First-principles data

θ-TaN [P-6m2] (+3.6% uniaxial strain along [0001]) was studied in DFT (PBEsol) (remark: without LO-TO splitting), where its highest optical phonon frequency at Γ equals 500 cm-1.

Within PBE+D3, Ba2O3 [I41md] (remark: without LO-TO splitting) is found to have a highest optical phonon frequency at Γ of 845 cm-1.

Within PET-OMat-S (machine-learned potential), W2Ga3 [P4/m] (remark: without LO-TO splitting) is found to have a highest optical phonon frequency at Γ of 261 cm-1.

Within DFT (PBE), a 2D sheet of CdI₂ (remark: without LO-TO splitting) is found to have a highest optical phonon frequency at Γ of 139 cm-1.

AlN₄Sc₂Y [P4mm] was studied in MACE-MPA-0 (machine-learned potential) (remark: without LO-TO splitting), where its highest optical phonon frequency at Γ equals 658 cm-1.

In experiments on unstrained C (diamond, Fd-3m), the highest zone-centre phonon is 1333 cm⁻¹ (single crystal, confocal micro-Raman). Within AIREBO (force field), cubic diamond (C) (+2% biaxial strain in the (110) plane) (remark: without LO-TO splitting) is found to have a highest optical phonon frequency at Γ of 1582 cm-1.

Measurements on InN (F-43m) find a highest zone-centre phonon of 457 cm⁻¹ (film, Raman scattering). cubic InN was studied in PBE+D3(BJ) (remark: without LO-TO splitting), where its highest optical phonon frequency at Γ equals 451 cm-1.

Experimentally, unstrained Sb2SeTe2 (rhombohedral tetradymite-type, R-3m) has a highest zone-centre phonon of 168 cm⁻¹ (300 K, polarised micro-Raman). tetradymite-type Sb₂SeTe₂ [R3̄m] (+3% uniaxial strain along [11-20]) was studied in PET-MAD-S 1.6+D3(BJ) (machine-learned potential) (remark: without LO-TO splitting), where its highest optical phonon frequency at Γ equals 180 cm-1.